Crystal & Space group & System & Method & Remark & Result & observed \\
\hline
niobium(IV) selenide & - & neutral point defect V_Se in a sheet, biaxial strain ε_∥ = +2.4%, cell size 36 atoms & GFN1-xTB (tight binding) & - & density of states within about 0.4 eV of the Fermi energy 1.035 states/eV per atom & - \\
Re2Zr & P6_3/mmc & neutral point defect N_i, supercell size: 36 atoms & PBEsol & doubtful: the average over energy may be far from the value at the Fermi level itself, and can even change the other way & density of states within about 0.4 eV of the Fermi energy 0.871 states/eV per atom & - \\
LiNiOS & P3m1 & neutral point defect V_O, relative to the pure elements, supercell of 36 atoms & PBE & doubtful: it includes the strain energy of another functional's geometry & E_f 2.0 eV & - \\
AsNbPTa(100) & Imm2 & t_film = 5.0 Å & SevenNet-0 (machine-learned potential) & - & specific surface energy 1.9 J m-2 & - \\
MgZn2O3 & Cmc21 & (100) surface, 9.7 Å film & WC & doubtful: it includes the strain energy of another functional's geometry & specific surface energy 1.3 J m-2 & - \\
2H-molybdenum(IV) sulfide & P6_3/mmc & - & rVV10 & - & a-axis length 3.215 Å; lattice parameter c 12.42 Å & a = 3.161, c = 12.299 Å \\
GeO4Si & C222_1 & - & LDA & doubtful: it includes the strain energy of another functional's geometry & formation enthalpy -2.4 eV per atom & - \\
TaGe2 & P3212 & neutral H interstitial, 27-atom cell, Ta-rich & PET-MAD-S 1.6 (machine-learned potential) & - & E_f 0.9 eV & - \\
MoSi4Ti3 & Pmmm & point defect Fe_Mo, -1.5% biaxial strain in the (010) plane (indexed on the ordered cell), 1 in 4 & PBEsol & - & density of states within about 0.4 eV of the Fermi energy 0.654 states/eV per atom; spin polarization near E_F -0.69 %; total spin magnetic moment of the cell 1.975 Bohr magnetons; largest local magnetic moment (spin contribution) 1.711 Bohr magnetons & - \\
ω-zirconium(0001) & P6/mmm & t_film = 14.5 Å & SevenNet-0 (machine-learned potential) & - & specific surface energy 1.6 J m-2 & Zr (α (hcp), P63/mmc): mean surface energy = 1.9 J/m² \\
diamond-cubic germanium(001) & Fd-3m & 18.7 Å layer with hydrogen surface passivation & rSCAN & - & ionisation energy 4.7 eV & - \\
FeInS4Sc & Imma & - & MACE-MPA-0 (machine-learned potential) & - & V/N 21 Å^3/atom & - \\
AgAlCuNi & F-43m & point defect Ge_Al, 1 in every 8 substituted & PBE & - & a-axis length 6.023 Å; mean distance between the dopant and its 8 nearest neighbours 2.588 Å; ΔV_atom/V_atom 0.388 % & - \\
InN4ScY2(010) & Cm & t_film = 5.1 Å & PBE & - & work function Φ 3.9 eV & - \\
2H-SiC & P63mc & (11-20) surface, 6.2 Å film, hydrogen-capped & PBEsol & - & conduction band minimum below the vacuum level 2.0 eV & - \\
AsIn2Sb & P-4m2 & - & mBJ & - & theoretical electronic band gap 0.3 eV & InAs0.50Sb0.50 (alloy, zinc blende, F-43m): band gap = 0.11 eV (film, 5 K, magneto-infrared transmission) \\
orthorhombic plumbous oxide & - & sheet, thickness 1 layer & PBE+D3(BJ) & - & ionisation energy 4.7 eV & - \\
hexagonal gadolinium(III) oxide(0001) & - & t_film = 5.8 Å & r2SCAN & - & ionisation energy 6.1 eV & - \\
HfSe10Zr4(10-11) & R-3m & t_film = 8.5 Å & PBE & doubtful: it includes the strain energy of another functional's geometry & specific surface energy -0.1 J m-2 & - \\
Al4AsPS3 & P-6m2 & - & PBE & - & density of states within about 0.4 eV of the Fermi energy 0.159 states/eV per atom; G_VRH 14.67 GPa; E_VRH 41.33 GPa; single-crystal elastic constant C11 150.6 GPa; single-crystal elastic constant C12 72.27 GPa; single-crystal elastic constant C13 39.33 GPa & - \\
GePt2Si(010) & P2_1/m & t_film = 3.6 Å & PBEsol & - & work function Φ 4.9 eV & - \\
Zr5C2N3 & C2/m & - & PET-MAD-S 1.6 (machine-learned potential) & without LO-TO splitting & top zone-centre optical mode 554 cm^-1 & - \\
Cu3Ni2(001) & Immm & t_film = 12.4 Å & optB88-vdW & doubtful & density of states within about 0.2 eV of the Fermi energy 0.804 states/eV per atom & - \\
In3GaAl4N8 & P1 & - & BLYP & doubtful: it includes the strain energy of another functional's geometry & formation enthalpy -0.8 eV per atom & - \\
Hf3N4O6Zr3 & Cm & - & r2SCAN & - & a-axis length 10.53 Å; lattice constant b 4.045 Å; lattice parameter c 10.60 Å; angle between the a and c axes of the conventional cell 90.39 ° & - \\
Pb4Se2SnTe3 & Cm & - & HSE06@PBE & - & theoretical max. energy gap near E_F 0.637 eV; theoretical highest occupied to lowest unoccupied eigenvalue gap 0.637 eV & - \\
CdMg2ZnO4 & Amm2 & - & PBEsol & - & G_VRH 27.77 GPa; E_VRH 76.92 GPa; Γ-point frequency of the computational cell's topmost phonon branch 589.9 cm^-1; formation energy referenced to the Amm2 phases of CdZn3O4 and CdMg3O4 0.225 meV/atom; Voigt-Reuss-Hill Poisson ratio ν_VRH 0.385; isotropic aggregate V_P 5.763 km/s & - \\
CdMg3O6Zn2 & P3m1 & - & PBEsol & - & directionally averaged hole effective mass (harmonic mean) 1.194 m_0; G_VRH 79.49 GPa; E_VRH 205.2 GPa; Voigt-Reuss-Hill Poisson ratio ν_VRH 0.290; isotropic aggregate V_P 6.886 km/s; transverse elastic wave velocity in the polycrystal 3.742 km/s & - \\
NbO4Zr & P-4m2 & neutral point defect Zr_Nb, relative to the pure elements, supercell of 24 atoms & PBEsol & - & E_f -3.3 eV & - \\
GaSe8Ta4 & F-43m & point defect Nb_Ta, 25% Nb-doped & PBEsol & doubtful & density of states within about 0.4 eV of the Fermi energy 0.402 states/eV per atom & - \\
hafnium(IV) silicate(010) & Cmmm & t_film = 13.0 Å & PBEsol & - & mean distance to the closest neighbouring atom 1.846 Å; slab thickness between the outermost nuclei 12.34 Å; closest atom–atom distance 1.737 Å & - \\
rock-salt lithium hydride & - & - & r2SCAN+D3(BJ)-ATM & - & Γ-point frequency of the computational cell's topmost phonon branch 1091 cm^-1 & - \\